Computed values

When Np2O2BrCl (P4mm, no. 99) is calculated with r2SCAN shifted to the HSE06 gap, the ordinary-ray index of refraction at a wavelength of 589 nm is 2.34 and the refractive index n in the crystallographic c direction at λ = 589 nm is 2.20.
When Au2GeBi (Pmmn, no. 59) is calculated with r2SCAN, the plasma frequency ω_p is 6.43 eV, the √⟨v_F²⟩ is 10.1 ×10⁵ m/s, the ρλ is 12.6 ×10⁻¹⁶ Ω m², the minimum unscreened plasma frequency is 6.01 eV, the max. plasma freq. is 6.95 eV and the resistivity × MFP along the best axis is 10.9 ×10⁻¹⁶ Ω m².
We ran r2SCAN on Ir4PdIn5 (P4/mmm, no. 123) and found that its DOS(E_F) is 0.30 per eV per atom.
We ran r2SCAN+U on BaLa2CoO5 (Immm, no. 71) and found that its occupation n_5p per Ba atom is 5.9, its centre of gravity of the occupied Ba 5p states with respect to the top of the valence band is -12.32 eV, its occupation n_5d per La atom is 1.2, its centre of gravity of the occupied La 5d states with respect to the top of the valence band is -2.87 eV, its occupation n_4f per La atom is 0.2 and its centre of gravity of the occupied La 4f states with respect to the top of the valence band is -1.98 eV.
When KUOS2 (P21/m, no. 11) is calculated with r2SCAN+rVV10, the m_e* is 28.00 m_e.
We ran r2SCAN on L12 NbZn3 (Pm-3m, no. 221) and found that its λ at the reflectance dip is 600 nm and its reflectance R(λ_dip) is 36 %.
We ran r2SCAN+rVV10 shifted to the HSE06 gap on TaC10N2H10Cl4 (C2/m, no. 12) and found that its calculated absorption edge offset above E_g is 0.45 eV, its energy at which direct absorption first reaches 10 per micrometre is 2.43 eV, its direct absorption coefficient at 589 nm is 0.43 per μm and its ideal solar cell efficiency for a 0.5 μm thick absorber with direct absorption only is 13.3 %.
When SrPdZnGe2 (I-4m2) is calculated with r2SCAN, the shear modulus is 38.0 GPa, the Young modulus is 98.3 GPa, the Poisson's ratio is 0.29, the density ρ is 6.80 g/cm3, the incompressibility K is 78.5 GPa and the universal anisotropic index is 0.22.
We ran r2SCAN on Ag2Ga3Sn (Cmcm) and found that its occupation n_4d per Ag atom is 9.7, its centroid of the occupied Ag 4d PDOS (E_F = 0) is -5.48 eV, its occupation n_4s per Ga atom is 1.3, its centroid of the occupied Ga 4s PDOS (E_F = 0) is -5.86 eV, its occupation n_4p per Ga atom is 2.1 and its centroid of the occupied Ga 4p PDOS (E_F = 0) is -3.84 eV.
We ran r2SCAN on Ca2CuZn4Ga3 (P-4m2, no. 115) and found that its unscreened Drude plasma frequency ħω_p is 5.89 eV, its smallest eigenvalue of the unscreened plasma frequency tensor is 5.38 eV, its ħω of the lowest plasmon is 12.89 eV, its quasi-static Q_LSPR (−ε_1/ε_2) at 633 nm is 0.50, its solar-weighted absorptance of an optically thick sample is 32 % and its T_lum (film thickness 10 nm) is 30 %.
We ran r2SCAN on Sc4GeN3 (P63/mmc, no. 194) and found that its CIELAB lightness L* is 68, its CIELAB red-green coordinate a* is 6, its yellowness (b*) is 6 and its metric chroma C*_ab is 9.
When KNaMg2Sb2 (P4mm, no. 99) is calculated with r2SCAN+rVV10, the electron DOS effective mass is 0.60 m_e, the effective density of states in the conduction band at room temperature is 1.2e+19 per cm³, the spacing of the two lowest CBs is 0.38 eV, the hole effective mass m_p* is 0.58 m_e, the hole DOS mass m_dh is 3.2 m_e and the effective density of states in the valence band at room temperature is 1.4e+20 per cm³.
We ran r2SCAN on Cu2Au3In (Cmmm, no. 65) and found that its CIELAB lightness L* is 83, its CIELAB red-green coordinate a* is 5, its yellowness (b*) is 3 and its metric chroma C*_ab is 6.
We ran HSE06 on Ca2Fe2O7 (Fd-3m, no. 227) and found that its calculated bandgap is 0.00 eV.
When VFePt14 (P4/mmm, no. 123) is calculated with r2SCAN, the local magnetic moment on V is 1.10 μ_B and the local magnetic moment on Fe is 3.56 μ_B.
When ErMgSn (I4/mmm, no. 139) is calculated with r2SCAN, the d_NN(Mg–Sn) is 3.07 Å and the d_NN(Er–Sn) is 3.10 Å.
We ran r2SCAN on CePS (Pnma, no. 62) and found that its plasma frequency ω_p is 0.57 eV, its √⟨v_F²⟩ is 1.37 ×10⁵ m/s, its ρλ is 305 ×10⁻¹⁶ Ω m², its minimum unscreened plasma frequency is 0.45 eV, its max. plasma freq. is 0.66 eV and its resistivity × MFP along the best axis is 177 ×10⁻¹⁶ Ω m².
We ran r2SCAN+rVV10 on Y2In2SeS3 (P3m1, no. 156) and found that its E above hull is 87 meV per atom, its cohesion energy is 4.83 eV atom⁻¹ and its density ρ is 4.66 g/cm3.
When IrPt2Sn4 (R-3m, no. 166) is calculated with r2SCAN, the imaginary part of the dielectric constant due to interband transitions at 0.5 eV is 27, the imaginary part of the dielectric constant due to interband transitions at 0.75 eV is 23, the imaginary part of the dielectric constant due to interband transitions at 1 eV is 36, the imaginary part of the dielectric constant due to interband transitions at 1.25 eV is 22, the imaginary part of the dielectric constant due to interband transitions at 1.5 eV is 17 and the imaginary part of the dielectric constant due to interband transitions at 2 eV is 13.
We ran r2SCAN on UNp5S6 (C2/m, no. 12) and found that its calculated E_g (with SOC) is 0.00 eV.
We ran r2SCAN on Au3GaBi2 (Imm2, no. 44) and found that its CIELAB lightness L* is 88, its CIELAB red-green coordinate a* is 2, its yellowness (b*) is 0.00 and its metric chroma C*_ab is 2.
When ScZn2Si2 (C2/m) is calculated with r2SCAN, the average volume per atom is 16.8 Å^3/atom.
When SrAg2GaSn (Imm2, no. 44) is calculated with r2SCAN, the DOS(E_F) is 0.49 per eV per atom.
We ran r2SCAN on NiPdTe (Pnma, no. 62) and found that its occupation n_3d per Ni atom is 8.9, its centroid of the occupied Ni 3d PDOS (E_F = 0) is -2.01 eV, its occupation n_4d per Pd atom is 9.3, its centroid of the occupied Pd 4d PDOS (E_F = 0) is -2.98 eV, its occupation n_5s per Te atom is 1.7 and its centroid of the occupied Te 5s PDOS (E_F = 0) is -12.91 eV.
When Fe6Si2B (P-62m, no. 189) is calculated with r2SCAN, the 11 component of the elastic stiffness tensor in Voigt notation is 348 GPa, the 12 component of the elastic stiffness tensor in Voigt notation is 157 GPa, the 13 component of the elastic stiffness tensor in Voigt notation is 151 GPa, the 33 component of the elastic stiffness tensor in Voigt notation is 270 GPa and the 44 component of the elastic stiffness tensor in Voigt notation is 138 GPa.
When RuSi4P4 (P1, no. 1) is calculated with r2SCAN, the average QTAIM atomic volume of Ru is 17.8 Å³, the average QTAIM atomic volume of Si is 10.4 Å³ and the average QTAIM atomic volume of P is 23.0 Å³.
We ran HSE06 on LaPdAs (P63/mmc, no. 194) and found that its calculated bandgap is 0.00 eV.
When Sc4FeRu3 (I4/mmm, no. 139) is calculated with r2SCAN, the V_zz at the Sc nucleus is -0.71 ×10²¹ V/m², the asymmetry parameter η of the Sc EFG tensor is 0.80, the Sc quadrupolar coupling magnitude is 3.80 MHz, the max. NQR freq. (Sc) is 0.759 MHz, the V_zz at the Fe nucleus is -7.79 ×10²¹ V/m² and the asymmetry parameter η of the Fe EFG tensor is 0.04.
When Gd2PIBr (P3m1, no. 156) is calculated with r2SCAN+rVV10, the formation energy from the elements is -1.86 eV atom⁻¹.
We ran r2SCAN on AgGa4Al5 (C2/m, no. 12) and found that its N_4d(E_F) of Ag in states/(eV·Ag atom) is 0.046, its N_4s(E_F) of Ga in states/(eV·Ga atom) is 0.096, its N_4p(E_F) of Ga in states/(eV·Ga atom) is 0.22 and its N_3p(E_F) of Al in states/(eV·Al atom) is 0.21.
When TlDyP2Se6 (P21) is calculated with HSE06 (remark: 4f levels left out), the calculated bandgap is 2.06 eV. As measured, it has a band gap of 2.03 eV (powder, diffuse reflectance).
We ran HSE06 on NiNb2O6 (P321, no. 150) and found that its calculated smallest direct band-gap energy E_g,dir is 3.97 eV. Measurements on NiNb2O6 (columbite-type orthorhombic, Pbcn) find a band gap of 2.2 eV.